copper indium aluminum oxide (Cu₄In₃AlO₈) (#10), ε_[001] = -1%, uniaxial
functional: DFT-r2SCAN
calculated bandgap energy: 0.9 eV

rock-salt ScN (Fm-3m)
functional: r2SCAN+rVV10
calculated bandgap energy: 0.3 eV
observed: band gap 0.9 eV

tungsten phosphide (WP) (#187), ε_[11-20] = +1%, uniaxial
functional: DFT-r2SCAN
calculated bandgap energy: 0.0 eV
observed: unstrained WP (Pnma): band gap 0 eV (a metal, no gap)

hafnium sulfide (HfS₂), two-dimensional crystal
functional: DFT-PBE
calculated bandgap energy: 1.3 eV

iron nickel platinum boride (Fe₂NiPtB₄) (#6), ε_biax = -3% in the (001) plane, all other strains zero
functional: DFT-PBEsol
calculated bandgap energy: 0.0 eV

Sn₃S₂Se₄ (#8)
functional: HSE06@PBE
calculated bandgap energy: 1.2 eV

CaIrS₂O (#63), at 7.5 GPa
functional: r2SCAN0
calculated bandgap energy: 0.0 eV

yttrium lead niobium oxide (YPb₂NbO₆) (#123)
functional: mBJ
calculated bandgap energy: 1.9 eV

LiBeAs (P4/nmm), +1.5% biaxial strain in the (110) plane
functional: HSE06@PBE
calculated bandgap energy: 1.7 eV

Co₃Ni₃Sn₄TeS₃ (#8), ε_[010] = -2.4%, uniaxial
functional: DFT-r2SCAN
calculated bandgap energy: 0.0 eV

InAlZnO4 (R3m)
functional: DFT-PBE
calculated bandgap energy: 2.1 eV

barium strontium hafnium oxide (BaSrHf₂O₆) (#123), uniaxial strain ∥ [110]: +2%, transverse dimensions constant
functional: HSE06@PBE
calculated bandgap energy: 5.3 eV

Sr2AlTaSe6 (C2/m)
functional: DFT-PBEsol
remark: doubtful: the gap is so narrow that the bands may be crossed or inverted
calculated bandgap energy: 0.0 eV

Mg3Zn3Al4N8 (C2), +3% uniaxial strain along [010]
functional: HSE06@PBE
calculated bandgap energy: 3.1 eV

Hf₆S₁₀TeSe, two-dimensional crystal
functional: DFT-HSE06
calculated bandgap energy: 1.4 eV

lead zirconium oxide (PbZrO₃) (#38), ε_[010] = +2%, uniaxial
functional: HSE06@PBE
calculated bandgap energy: 3.7 eV